First-principles data

| compound | space group | method | result | experiment |
|---|---|---|---|---|
| C20H15I2NO | P-1 | r2SCAN+rVV10 | volume 11.8 Å³ per atom | - |
| BaO3Pd | C2/m | DFT (r2SCAN) | mean Bader basin volume (Ba) 22.6 Å³; mean Bader basin volume (Pd) 11.0 Å³; mean Bader basin volume (O) 12.6 Å³ | - |
| InNb | P2_1/m | DFT (r2SCAN) | states at the Fermi level 0.34 per eV per atom | - |
| CoGaZr | P-62m | DFT (r2SCAN) | field gradient Vzz (Zr) 3.02 ×10²¹ V/m²; field gradient's asymmetry (Zr) 0.29; quadrupole coupling size (Zr) 12.8 MHz; highest NQR line (Zr) 3.79 MHz; field gradient Vzz (Ga) 3.70 ×10²¹ V/m²; field gradient's asymmetry (Ga) 0.32 | - |
| AgAu5Ca4 | P4/mmm | DFT (r2SCAN) | energy of formation -0.69 eV per atom | - |
| As2NiY6 | P-62m | DFT (r2SCAN) | bulk modulus 68 GPa | - |
| Ag13Sb2 | P-1 | DFT (r2SCAN) | plasma frequency 4.87 eV; rms Fermi velocity 7.86 ×10⁵ m/s; resistivity times mean free path 17.4 ×10⁻¹⁶ Ω m²; lowest plasma frequency 4.22 eV; highest plasma frequency 5.32 eV; resistivity times mean free path along best axis 14.6 ×10⁻¹⁶ Ω m² | - |
| AgTeO4 | P2/m | r2SCAN+rVV10 | field gradient Vzz (Ag) -9.45 ×10²¹ V/m²; field gradient's asymmetry (Ag) 0.37; field gradient Vzz (Te) -14.2 ×10²¹ V/m²; field gradient's asymmetry (Te) 0.92 | - |
| AlBiC2Zr4 | P-6m2 | DFT (r2SCAN) | electrons per atom (filled shells, Zr 4d) 2.9; band centre from the Fermi level (filled shells, Zr 4d) -2.66 eV; electrons per atom (filled shells, Al 3p) 2.2; band centre from the Fermi level (filled shells, Al 3p) -1.94 eV; electrons per atom (filled shells, C 2p) 3.3; band centre from the Fermi level (filled shells, C 2p) -3.39 eV | - |
| I3La4Sn2 | P-3m1 | r2SCAN+rVV10 | energy of formation -1.32 eV per atom | - |
| B7Ho3Re | Cmcm | DFT (r2SCAN) | states at the Fermi level 0.30 per eV per atom | - |
| Cr2HfS6Tl3 | C2/m | DFT (r2SCAN) | states at the Fermi level per eV per atom of its element (Tl 6s) 0.029; states at the Fermi level per eV per atom of its element (Tl 6p) 0.50; states at the Fermi level per eV per atom of its element (Cr 3d) 0.12; states at the Fermi level per eV per atom of its element (Hf 5d) 0.046; states at the Fermi level per eV per atom of its element (S 3p) 0.033 | - |
| F11OV4 | P1 | r2SCAN+U | Curie temperature 16 K; mean field temperature 232 K; Curie Weiss temperature 109 K; magnon bandwidth 181 meV | - |
| Cd2F8InTl | P2/m | DFT (r2SCAN) | electron mass (at 2° from c) 0.63 m_e; electron mass (at 2° from the normal to the bc plane) 0.68 m_e; electron mass (along b) 1.2 m_e | - |
| CuPdSb2Sr | I-4m2 | DFT (r2SCAN) | electrons per atom (filled shells, Sb 5p) 3.9; band centre from the Fermi level (filled shells, Sb 5p) -3.49 eV | - |
| MnSO4 (manganous sulfate) | Pnma | r2SCAN+U | energy of formation -1.84 eV per atom | MnSO4 (orthorhombic, Cmcm): formation enthalpy = -1065.2 kJ/mol |
| Sr3SiO5 (strontium oxyorthosilicate) | P4/ncc | r2SCAN shifted to the HSE06 gap | onset of direct absorption at 1 per μm 5.74 eV; calculated onset above band gap 0.19 eV; onset of direct absorption at 10 per μm 6.82 eV; direct absorption at 589 nm 0.00 per μm; efficiency of an ideal solar cell 0.5 μm thick by direct absorption 0.0 % | - |
| Ca3Ga2Sn4 | C2/m | DFT (r2SCAN) | resistivity times mean free path along worst axis 124 ×10⁻¹⁶ Ω m² | - |
| polarite (BiPd) | - | DFT (r2SCAN) | volume 21.4 Å³ per atom | volume = 20.90 Å³/atom (diffraction) |
| FeCr2O4 (ferrous chromite) | I4_1/amd | hybrid DFT (HSE06) | calculated least direct gap 2.72 eV | FeCr2O4 (Fddd): band gap = 2.5 eV (single crystal, 10 K, optical conductivity onset from reflectivity) |
| AsBrPo | P3m1 | r2SCAN+rVV10 | volume 29.2 Å³ per atom | - |
| CuGdKO3 | C2/m | DFT (r2SCAN) | energy above hull 0.0 meV/atom; cohesive energy 5.11 eV/atom; density 5.93 g/cm³ | - |
| CoMg2RuSb2 | Ibam | DFT (r2SCAN) | largest spin moment within a sphere 0.91 μB | - |
| K2SnTe4Th | P2/m | r2SCAN+rVV10 | hole mass (at 7° from a) 0.35 m_e; hole mass (along b) 1.6 m_e; hole mass (at 7° from the normal to the ab plane) 3.7 m_e | - |